According to DFT-LDA, CN₃Ti₄ in C2/m has an average volume per atom of 9.3 A^3/atom.
According to GFN1-xTB (tight binding), titanium gallium nitride (Ti₃GaN₄) in Pm3̄m has a modulus of rigidity (Hill average) of 110.9 GPa, a Hill Young's modulus EH of 283.8 GPa, an elastic constant C11 of 384.2 GPa, an elastic constant C12 of 129.8 GPa and an elastic constant C44 of 101.2 GPa.
According to GGA-PBE, GePb₃Sn₂ in Imm2 (under biaxial strain of +3% in the (010) plane) has an average DOS within approximately ±0.2 eV of the Fermi level of 0.233 states/eV per atom, a strain energy of 12.80 meV per atom and a mean biaxial stress (tension positive) of 1.670 GPa.
At the PET-OMAD-S (machine-learned potential) level, PdAu₄Cu₃Sn₄ intermetallic in C2/m shows a B0 of 108 GPa.
At the vdW-DF level, lead tin selenide (Pb₄Sn₃Se₇) in R3̄m (under biaxial strain of +1% in the (0001) plane) shows a strain energy of 1.616 meV per atom and a mean biaxial stress (tension positive) of 0.687 GPa.
According to PET-OMat-S (machine-learned potential), Ti₂TaAlRu₄ intermetallic in P4/mmm has an elastic constant C44 of 98.35 GPa, a Hill-averaged Poisson ratio of 0.276, a polycrystalline longitudinal sound velocity of 6.005 km/s, a S-wave velocity of the polycrystalline material of 3.340 km/s and a θD from the mean sound velocity of 451.6 K.
At the TPSS level, wurtzite zinc oxide in P6₃mc shows a directionally averaged hole effective mass (harmonic mean) of 0.481 mₑ. Experimentally, it has a hole mass of 0.59 m_e (overall value).
According to GGA-PBEsol, ZnF₂ (zinc fluoride) in Fm3̄m has an average volume per atom of 10.5 A^3/atom. As measured, ZnF2 (P42/mnm) has a volume of 11.56 Å³/atom (diffraction).
According to rev-vdW-DF2, h-boron nitride in P6₃/mmc (under biaxial strain of +2% in the (0001) plane, other dimensions fixed) has an effective mass of electrons of 0.52 mₑ.
According to GGA-PBEsol, scandium copper gallium oxide (ScCu₂GaO₄) in P3̄m1 (uniaxial [0001] strain of -0.8%) has a lowest q = 0 optical phonon frequency ν_opt (minus sign if imaginary) of 39.10 1/cm, an average high-frequency dielectric constant of 6.044 and a long-wavelength refractive index n∞ averaged over polarisation directions of 2.458.
At the GGA-PBEsol level, lead hafnium titanium oxide (Pb₂HfTiO₆) in Fm3̄m (remark: without LO-TO splitting) shows a highest optical phonon frequency at Γ of 826 1/cm.
At the DFT-LDA level, K5Sr2Sb3 in I4/mmm shows a computed bandgap energy of 0.61 eV.